DFT results

HfCoSi (space group I4/mmm), (100) surface, 9.2 Å film by HSE06 (remark: doubtful: it includes the strain energy of another functional's geometry) => surface energy σ 2.7 J/m2
AlMn₂Si (space group P4/mmm, #123) by MS-PBEl => total magnetic moment per atom 0.7 μB per atom
In₂F₃ (space group C2/m, #12), (010) facet, film thickness 8.6 Å by r²SCAN => electron affinity (EA) 3.6 eV
TbH₂O₂Cl (space group P2₁/m, #11) by PBEsol (remark: not the ground state) => lattice parameter a 6.211 angstrom, b-axis lattice constant 3.600 angstrom, c lattice constant 6.531 angstrom, ρ 5.407 g/cm³, mean distance to the closest neighbouring atom 1.444 angstrom, conventional unit-cell parameter β 106.2 degrees; vs measured: a = 6.152, b = 3.709, c = 6.659 Å (single crystal, 140 K, single-crystal X-ray diffraction, on the paper's own axes)